Task: estimate the WC result for Cu3NbSe3Te (space group R3m).
Answer: theoretical minimum direct band gap 1.627 eV

Q: What does hybrid DFT (HSE06) give for Ga₃AlZn₄La₂ (space group C222)?
A: The heat of formation is -0.53 eV/atom.

Q: What does optB88-vdW give for Mg4Te3Se (space group Pmm2) (remark: doubtful: it includes the strain energy of another functional's geometry)?
A: The heat of formation is -1.05 eV/atom.

Task: estimate the DFT-PBEsol result for Mg₃HgS₂Se₂ (space group Pmm2).
Answer: frequency of the lowest Γ-point optical mode (negative values denote imaginary frequencies) 30.72 cm⁻¹, direction-averaged optical dielectric constant 5.614 and direction-averaged n(0) 2.369

Q: What does DFT (r2SCAN) give for RhMoV₆ (space group Cmmm)?
A: The electron-phonon coupling parameter is 0.430 and the mean free path of electrons at room temperature is 6.092 nm.

Task: estimate the hybrid DFT (HSE06) result for InGaS₂ (space group R3m) (on the lattice of ScInS2) (remark: doubtful: a control may not isolate what it is meant to, or may not be quite as described).
Answer: theoretical minimum direct band gap 1.643 eV

Task: estimate the GFN1-xTB (tight binding) result for NbS₂ (space group R3̄m) (remark: without LO-TO splitting).
Answer: highest phonon wavenumber at q = 0 (without LO–TO splitting) 355 cm⁻¹
As measured, NbS2 (3-layer polytype, R3m) has a highest zone-centre phonon of 450 cm⁻¹ (Raman spectroscopy).

Q: What does r2SCAN+rVV10+SOC give for PbGe7 (space group I-42m)?
A: The heat of formation is 0.10 eV/atom.

Q: What does rVV10 give for VWTe₄ (space group R3m)?
A: The maximum spin magnetic moment on a single atom is 1.013 μ_B.

Task: estimate the N12 result for SnSr₂S₃Se (space group Ama2).
Answer: hole effective mass (harmonic mean over directions) 1.751 m₀

Task: estimate the PET-OMat-S (machine-learned potential) result for Ti₂MgO₄ (space group Fd3̄m) (remark: without LO-TO splitting).
Answer: highest phonon wavenumber at q = 0 (without LO–TO splitting) 619 cm⁻¹

Q: What does r2SCAN+rVV10 give for Ni3In (space group Pm-3m) (+1.2% uniaxial strain along [001])?
A: The magnetic moment is 0.24 μB/atom.